Computed values

Li₈HfO₆ [R3̄, #148], at 6 GPa by HSE06@PBE -> calculated band gap Eg 7.44 eV
Fe₂RuPt [P4/mmm, #123], at 2 GPa by vdW-DF-cx -> calculated band gap Eg 0.00 eV
RbNiI₃ [P6₃/mmc, #194] by PBEsol0 -> calculated band gap Eg 2.95 eV
W2S3Se, sheet by HSE06@PBE -> calculated band gap Eg 2.40 eV
ordered MoS₁.₅Se₀.₅ [P3m1, #156] by WC -> calculated band gap Eg 0.64 eV; vs experiment: MoS1.5Se0.5 (alloy, P63/mmc): optical gap 1.79 eV (1 layer, photoluminescence)
Sr₂ScNbO₆ [I4/m, #87], +1.5% [100] uniaxial strain by r2SCAN -> calculated band gap Eg 3.44 eV
ordered Hf₀.₂₅Zr₀.₇₅O₂ [P4̄m2, #115], under biaxial strain of -3% in the (001) plane by HSE06@PBE -> calculated band gap Eg 6.38 eV
KAlSTe [Pmm2, #25], constrained to the KScSTe lattice by SCAN -> calculated band gap Eg 0.29 eV
Nb₂O₅ [I4/mmm, #139] by PBEsol -> calculated band gap Eg 0.99 eV; vs experiment: Nb2O5 (U3O8 type): band gap 3.3 eV
InSb-I, +1% strain along the [111] axis, no transverse cell relaxation by r2SCAN -> calculated band gap Eg 0.00 eV; vs experiment: unstrained InSb (ZnS type, F-43m): band gap 0.17 eV (298 K)
tetragonal perovskite BaTiO₃ by GW (G0W0@PBE) -> calculated band gap Eg 3.32 eV; vs experiment: band gap 3.2 eV (tetragonal)
SiSSe [P3m1, #156] by PBE+D3(BJ) -> calculated band gap Eg 0.59 eV
ordered Ge₀.₁₂₅Si₀.₈₇₅ [P4̄3m, #215], under biaxial strain of -2.4% in the (001) plane by GW (G0W0@PBE) -> calculated band gap Eg 0.66 eV
α-ZrNI [Pmmn, #59] by HSE06@PBE -> calculated band gap Eg 2.42 eV
LiAuAgAl [F-43m] by SCAN -> calculated band gap Eg 0.00 eV
LaIrIn₅ [P4/mmm, #123], under biaxial strain of -0.8% in the (001) plane by PBEsol -> calculated band gap Eg 0.00 eV
RbWN₂F [P4/mmm, #123] by PBE -> calculated band gap Eg 0.00 eV
WMo3S8 [Cmcm] by HSE06@PBE -> calculated band gap Eg 1.29 eV
ordered Cd₀.₅Zn₀.₅Se₀.₇₅Te₀.₂₅ [Cm, #8], (001) plane strained biaxially by -4.5%, remaining dimensions unchanged by HSE06@PBE -> calculated band gap Eg 1.18 eV
WO₂Cl₂ [Pmc2₁, #26] by r2SCAN+rVV10 -> calculated band gap Eg 2.09 eV; vs experiment: WO2Cl2 (Cc): band gap 2.8 eV (UV-vis diffuse reflectance)
ordered In₀.₇₅Ga₀.₂₅Te₀.₅Se₀.₅ [P3m1, #156] by LDA (remark: doubtful: the gap is so narrow that the bands may be crossed or inverted) -> calculated band gap Eg 0.09 eV
SnSi₂O₆ [C222, #21] by PBE+D3(BJ) -> calculated band gap Eg 3.38 eV
Ge₂ScGaTe₅ [P3m1, #156] by LDA -> calculated band gap Eg 0.00 eV
ordered Ga₀.₅Al₀.₅N [R3̄m, #166], under biaxial strain of -2% in the (0001) plane by PBE0@PBE -> calculated band gap Eg 4.52 eV
Be₂RuPt [P4/mmm, #123], +2.4% shear, axes [100] and [001] by PBE -> calculated band gap Eg 0.00 eV
In₆Se₅S [Cm, #8] by r2SCAN+D3(BJ) -> calculated band gap Eg 0.89 eV
tetragonal scheelite NaO₄I, (001) plane strained biaxially by +3%, remaining dimensions unchanged by HSE06@PBE -> calculated band gap Eg 3.97 eV
InAlN2 [P3m1], -2% biaxial strain in the (10-10) plane by LDA -> calculated band gap Eg 1.23 eV; vs experiment: Al0.5In0.5N (alloy, wurtzite, P63mc): optical gap 2.56 eV (film, sputtered on sapphire, degenerate n-type 10^20-10^21 cm-3, Burstein-Moss shifted)
NaLiTi2O4 [C2/m], -2% biaxial strain in the (001) plane by LDA -> calculated band gap Eg 0.00 eV
SnWO₅ [Pm, #6], +3.6% strain along the [001] axis, no transverse cell relaxation by HSE06@PBE -> calculated band gap Eg 2.19 eV
TaMo₂ReS₈ [Pmm2, #25], under biaxial strain of -1% in the (010) plane by HSE06@PBE -> calculated band gap Eg 1.04 eV
NbW2MoS8 [Pmm2], -1% biaxial strain in the (010) plane by PBE -> calculated band gap Eg 0.00 eV